DFT results

| crystal | symmetry | system | method | remark | highest-frequency Γ mode without LO–TO splitting [cm-1] | experiment |
|---|---|---|---|---|---|---|
| Mg4Bi2AsPO12 | #38 | at p = 1.5 GPa | PBEsol | without LO-TO splitting | 1096 | - |
| Cu2CdSnSSe3 | #8 | +3% [010] uniaxial strain, lateral dimensions fixed | PBEsol | without LO-TO splitting | 295 | - |
| magnesium selenide (MgSe) | #160 | +1.6% [1-100] uniaxial strain, lateral dimensions fixed | PET-MAD-S 1.6+D3(BJ) (machine-learned potential) | without LO-TO splitting | 319 | - |
| KGaSi | #194 | - | PET-MAD-S 1.6 (machine-learned potential) | without LO-TO splitting | 367 | - |
| low quartz (silica) | - | strained +6.75% in shear between [1-100] and [0001] | non-SCC DFTB (tight binding) | without LO-TO splitting | 1227 | unstrained SiO2 (P3221): highest zone-centre phonon 1157 cm⁻¹ (1.5 K, infrared reflectivity fit) |
| BeHg3S4 | #215 | - | PBEsol | without LO-TO splitting | 480 | - |
| MgHgTe2 | #115 | (001) biaxial strain, ε∥ = +1%, ε⊥ = 0 | PET-OMat-S+D3(BJ) (machine-learned potential) | without LO-TO splitting | 246 | - |
| epsilon-FeSi | P213 | +2% biaxial strain in the (001) plane | r2SCAN | without LO-TO splitting | 476 | unstrained FeSi (cubic, P213): highest zone-centre phonon 466 cm⁻¹ (single crystal, 20 K, infrared reflectivity with Kramers-Kronig analysis) |
| MgCu2Ga | P4/mmm | - | SOGGA | without LO-TO splitting | 311 | - |
| TiTa3Si2 | Fmm2 | +0.5% biaxial strain in the (001) plane | PET-OMat-S (machine-learned potential) | without LO-TO splitting | 413 | - |
| Y2PdAg | #123 | biaxially strained by -2% in the (110) plane | PBEsol | without LO-TO splitting | 183 | - |
| MnRuPdAl | #216 | same cell size and shape as MnRuNiAl | PBEsol | without LO-TO splitting | 351 | - |
| NbWAlCu | #25 | - | PBEsol | without LO-TO splitting | 360 | - |
| W3MoS4O4 | #6 | -3% [100] uniaxial strain, lateral dimensions fixed | rVV10 | without LO-TO splitting | 622 | - |
| L12 VIr3 | - | - | MACE-MPA-0 (machine-learned potential) | without LO-TO splitting | 184 | - |
| Al3GaS3Se3 | R3 | - | r2SCAN | without LO-TO splitting | 364 | - |
| AlB2-type vanadium diboride | #191 | uniaxial strain ε = +3% along [0001] | MACE-MPA-0 (machine-learned potential) | without LO-TO splitting | 910 | - |
| scheelite-type lutetium arsenate | - | same cell size and shape as LuVO4 | PBEsol | without LO-TO splitting | 786 | unstrained LuAsO4 (I41/amd): highest zone-centre phonon 905 cm⁻¹ (polarised Raman) |
| SrCdCu4O6 | #25 | biaxially strained by +2.4% in the (001) plane | MACE-MPA-0 (machine-learned potential) | without LO-TO splitting | 536 | - |
| BaAg2Se2 | I41/amd | - | PBEsol | without LO-TO splitting | 248 | - |
| W2InGaO8 | #44 | - | MACE-MPA-0 (machine-learned potential) | without LO-TO splitting | 718 | - |
| Ga2AlIn2As5 | #160 | - | r2SCAN | without LO-TO splitting | 370 | - |
| In2GaAlP4 | Pm | -3% uniaxial strain along [010] | PET-OMAD-S (machine-learned potential) | without LO-TO splitting | 415 | - |
| Sc2S2Te | #160 | - | rVV10 | without LO-TO splitting | 312 | - |